First-principles data

r²SCAN+rVV10 run on orthorhombic MoP2 (molybdenum diphosphide) (Cmc2_1), at a pressure of 3 GPa finished: density of states within about 0.2 eV of the Fermi energy = 0.154 states/eV per atom
r²SCAN run on orthorhombic CuPd3Co4 (Immm) finished: crystal density = 10.11 g/cm³, average nearest-neighbor distance = 2.509 angstrom, a-axis length = 3.609 angstrom, lattice parameter b = 3.809 angstrom, lattice parameter c = 14.79 angstrom, average Cu-site bond length (12 nearest neighbors) = 2.682 angstrom
r²SCAN-L run on Zr3In2 (R-3m), on the lattice of Ti3In2 finished: density of states within about 0.2 eV of the Fermi energy = 0.865 states/eV per atom
r²SCAN+D3(BJ) run on skippenite (Bi2Se2Te), +1.2% uniaxial strain parallel to [0001] finished: absorption edge at α = 10 μm⁻¹ = 1.504 eV, R(589 nm) = 57.71 %, index of refraction at 589 nm = 6.036, Im(ñ) at 589 nm = 2.755, index of refraction at 193 nm = 1.035, Im(ñ) at 193 nm = 1.486
TASK run on Ga2B2P3Sb (R3m) finished: harmonic mean of the directional hole effective masses = 0.221 mₑ
HSE run on Ba3Y4O9 (R3) finished: calculated electronic band gap = 4.9 eV [measured: band gap 5.59 eV (powder, diffuse reflectance)]
MACE-MPA-0 (machine-learned potential) run on tetragonal RuCaSr2O6 (I4/m), -0.8% (001) biaxial strain finished: V/N = 14 Å^3/atom
mBEEF run on orthorhombic Nb5B6 (Cmmm), +1% uniaxial strain parallel to [010] finished: calculated electronic band gap = 0.0 eV
GGA-PBEsol run on Mn6Cu2In (Immm) (remark: not the ground state; doubtful) finished: E_form = 0.2 eV/atom
GGA-PBEsol run on trigonal Co2Fe7 (P-3m1), +1% (0001) biaxial strain finished: magnetic moment = 2.3 μB per atom
Tersoff (force field) run on tetragonal BeO (beryllium monoxide) (P4_2/mnm), +3% biaxial (100) strain at constant perpendicular cell length finished: energy difference ΔE with respect to the unstrained lattice = 21.77 meV atom⁻¹, average in-plane stress (σxx + σyy)/2 (tensile > 0) = 13.54 GPa
WC run on hexagonal GeSe (germanium(II) selenide) (P6_3/mmc), at a pressure of 1 GPa finished: density of states within about 0.2 eV of the Fermi energy = 0.159 states/eV per atom, average band velocity magnitude at EF = 6.437 10⁵ m/s
PBEsol+SOC run on trigonal K2ReF6 (dipotassium hexafluororhenate) (P-3m1) finished: maximum site-projected spin moment = 2.333 μ_B, largest absolute orbital contribution to an atom's magnetic moment = 0.159 μ_B
WC run on cubic Ca2C (Fm-3m) finished: V/N = 20 Å^3/atom
vdW-DF-C09 run on tetragonal Pb6ScCa (P4/mmm) (remark: doubtful: it includes the strain energy of another functional's geometry) finished: E_form = -0.3 eV/atom
HSE run on tetragonal MgAg2SiO4 (I-4) finished: electron effective mass m* = 0.40 mₑ